Simulation summary

At the DFT-r2SCAN level, La5YIr3 [Cm] shows a density of 8.12 g/cm³, an energy above competing phases of 19 meV/atom, a cohesive energy of 5.69 eV/atom and a states at Fermi level of 0.83 per eV per atom.
According to r2SCAN+rVV10, the (001) surface of Ga2Te3 [I-4] (remark: may be polar) has a surface energy of 0.27 J/m².
According to DFT-HSE06, TbLu3Br6 [P2/m] (remark: 4f levels left out) has a calculated band gap of 1.10 eV.
At the DFT-PBEsol level, Hf5PbSnB8 [P3m1] shows a bulk modulus of 150 GPa.
According to DFT-r2SCAN, KHfO(AsO4) [Pna21] has a shear modulus of 43 GPa and a Young's modulus of 105 GPa.
At the DFT-HSE06 level, K2CaHgF6 [R3] shows a calculated band gap of 5.22 eV.
At the DFT-r2SCAN level, perovskite NdScO3 shows a volume of 13.0 Å³ per atom. In experiments on NdScO3 (Pnma), the volume is 12.91 Å³/atom (diffraction).
According to DFT-r2SCAN, the (100) surface of WPd12 [Im-3] has a surface energy of 1.76 J/m².